Calculated properties

formula & symmetry & system & theory & remark & calculated band gap E_g [eV] & experiment \\
\hline
Ga4NP2As & P3m1 & at 7.5 GPa & HSE06 hybrid DFT & - & 0.00 & - \\
monoclinic Ga2NP & Cm & - & HSE03 & - & 0.61 & - \\
monoclinic GaCl2 & Cm & - & r2SCAN meta-GGA & - & 3.99 & - \\
monoclinic BaCa5O6 & C2/m & +3% biaxial strain in the (001) plane & GLLB-SC & - & 6.65 & - \\
CF5NS2 & P-1 & - & r²SCAN0 & - & 5.71 & - \\
cubic Na4HF3 & Pm-3m & - & DFT (PBEsol) & - & 5.15 & - \\
monoclinic C8H18P2O4 & C2/m & - & HISS & - & 6.01 & - \\
rhombohedral In2PbZnCl6 & R-3 & - & HSE06 hybrid DFT & - & 3.44 & - \\
orthorhombic Ga2BPAs2 & Imm2 & +3% biaxial strain in the (001) plane, other dimensions held & vdW-DF-cx & - & 0.32 & - \\
rhombohedral CuBiSeTe & R-3m & - & HSE06+D3(BJ) & - & 0.93 & - \\
rhombohedral Hf5Al2N3 & R-3m & +1% uniaxial strain along [11-20] & HSE03 & - & 0.00 & - \\
orthorhombic ZrBi2Sb & Cmc21 & - & HSE06 hybrid DFT & - & 0.00 & - \\
indium β-alumina (InAl11O17) & - & -1% biaxial strain in the (10-10) plane & DD-PBE0 & - & 6.00 & - \\
chalcopyrite AgInSe2 & - & +1.6% uniaxial strain along [001] & HSE06 hybrid DFT & - & 0.99 & unstrained AgInSe2 (chalcopyrite, I-42d): band gap 1.23 eV (200 K, optical absorption) \\
trigonal Sc2GaF9 & P-3m1 & -1.2% uniaxial strain along [0001] & BEEF-vdW & - & 6.47 & - \\
tetragonal K4OBr2 & I4/mmm & - & HSE06@PBE & - & 2.48 & - \\
tetragonal In2Al3As4Sb & I-4m2 & - & B1WC & - & 1.42 & - \\
orthorhombic Sn2MgO3 & Pmn21 & - & SCAN & - & 1.42 & - \\
hexagonal V5Ge3 & P63/mcm & +2% uniaxial strain along [1-100] & MS-PBEl & doubtful & 0.00 & unstrained V5Ge3 (I4/mcm): band gap 0 eV (metallic, no gap) \\
CoCu2Al4 & C2/m & +3% biaxial strain in the (001) plane & DFT-LDA & - & 0.00 & - \\
tetragonal LaNi2S4 & I41/a & spins alternating (110) planes & HSE06 hybrid DFT & doubtful & 0.98 & - \\
orthorhombic PtAgCuAl & Pmmm & -1.6% biaxial strain in the (001) plane & r2SCAN meta-GGA & - & 0.00 & - \\
GaAl6NAs6 & Cm & +2.4% uniaxial strain along [100], other dimensions held & r2SCAN meta-GGA & - & 0.62 & - \\
triclinic Na2Ba2UO2S4 & P-1 & - & DD-r²SCANH & - & 3.12 & - \\
hexagonal CaBi2ZrO6 & P-6m2 & - & r2SCAN meta-GGA & - & 0.80 & - \\
AlH3 & R-3c & - & vdW-DF-C09 & - & 2.29 & optical gap 3.72 eV (powder, UV-vis diffuse reflectance absorption edge) \\
tetragonal NbVO5 & P4/nmm & - & SCAN+rVV10 & - & 2.13 & - \\
orthorhombic B4BiAsSb2 & Amm2 & - & r2SCAN meta-GGA & - & 0.58 & - \\
CdZn3S3Te & R3m & - & r2SCAN meta-GGA & - & 1.47 & - \\
monoclinic Ag2Cu3Al5 & Cm & -2.4% biaxial strain in the (100) plane & r2SCAN meta-GGA & - & 0.00 & - \\
BaHfAs2O8 & P-3m1 & on the lattice of BaHfV2O8 & r2SCAN meta-GGA & - & 4.09 & - \\
monoclinic Ba2SrIn2As4 & C2/m & - & DFT (PBEsol) & doubtful: the gap is so narrow that the bands may be crossed or inverted & 0.03 & - \\